Computed values

crystal & symmetry & experiment & functional & result \\
\hline
CsCl-type YAg & - & a = 3.62 Å (CsCl type, 298 K) & MS2 & a-axis lattice constant 3.613 Å \\
L21 Ru$_2$MnGe & - & a = 5.985 Å (L21, 298 K) & r2SCAN+rVV10 & a-axis lattice constant 5.954 Å \\
trigonal Bi$_4$GeTe$_7$ & P$\bar{3}$m1, #164 & a = 4.36 Å (GeSb4Te7 type, trigonal) & PBE & a-axis lattice constant 4.411 Å; unit cell dimension c 24.998 Å \\
Mn3Sn & P63/mmc & a = 5.665, c = 4.533 Å (Ni3Sn (D0_19) type, Mn-saturated at 490-640 C, X-ray diffraction) & HSEsol & a-axis lattice constant 5.876 Å; unit cell dimension c 4.712 Å \\
B2 NiAl & Pm-3m & a = 2.887 Å (B2 (CsCl type), stoichiometric) & LDA & a-axis lattice constant 2.832 Å \\
Ag3CuS2 & I41/amd & a = 8.637, c = 11.769 Å (powder XRD) & PBEsol & a-axis lattice constant 8.168 Å; unit cell dimension c 12.303 Å \\
monoclinic KCu$_4$AsS$_4$ & P2$_1$, #4 & - & r2SCAN & a-axis lattice constant 6.508 Å; lattice constant b 6.386 Å; unit cell dimension c 9.587 Å \\
LaV2Al20 & Fd-3m & a = 14.622 Å (CeCr2Al20-type cubic, powder, 300 K, X-ray diffraction) & HSE06+D3 & a-axis lattice constant 14.267 Å \\